Simulation summary

AgCoGe2O6 in C2/c; PBE+U; largest spin moment on one atom 3.070 μB
Li3V3NiO8 in C2; r²SCAN; largest spin moment on one atom 1.660 μB
Li2MnV3O8 in R3m, -1.5% uniaxial strain along [0001], other dimensions held; PBE; largest spin moment on one atom 4.106 μB; energy relative to the unstrained cell 1.680 meV/atom; uniaxial stress, positive in tension -2.980 GPa
hexagonal gadolinium(III) oxide, -3% uniaxial strain along [11-20]; PBE; largest spin moment on one atom 6.880 μB
W6Ni6C in Fd-3m; PBE; largest spin moment on one atom 0.000 μB
nickel thiophosphate in C2/m, +1.8% shear strain between [010] and [001]; rev-vdW-DF2; largest spin moment on one atom 1.037 μB; energy relative to the unstrained cell 0.235 meV/atom; shear stress 0.226 GPa; vs expt.: unstrained NiPS3 (C2/m): ordered moment = 1.05 μB (for Ni, by neutron diffraction)
Cu2Ni2O3 in Fddd; PBE+U; largest spin moment on one atom 1.740 μB
La2FeAlO6 in R-3; PBE (remark: not the ground state); largest spin moment on one atom 3.785 μB
Sr2FeO3Cl in P4/nmm, spins ferromagnetic; PBEsol; largest spin moment on one atom 3.495 μB; vs expt.: Sr2FeO3Cl (P4/nmm): ordered moment = 3.929 μB (for Fe, 4 K, neutron powder diffraction)
CrSBr, sheet, +2.4% uniaxial strain in its plane, at right angles to a shortest lattice vector; HSE06; largest spin moment on one atom 2.881 μB
Ba3RuCrO7 in I4mm; PBE+U; largest spin moment on one atom 2.800 μB
Cd2Mn2SeTe3 in Cm, +3% biaxial strain in the (001) plane; PBEsol; largest spin moment on one atom 4.175 μB; energy relative to the unstrained cell 7.831 meV/atom; mean in-plane stress, positive in tension 1.405 GPa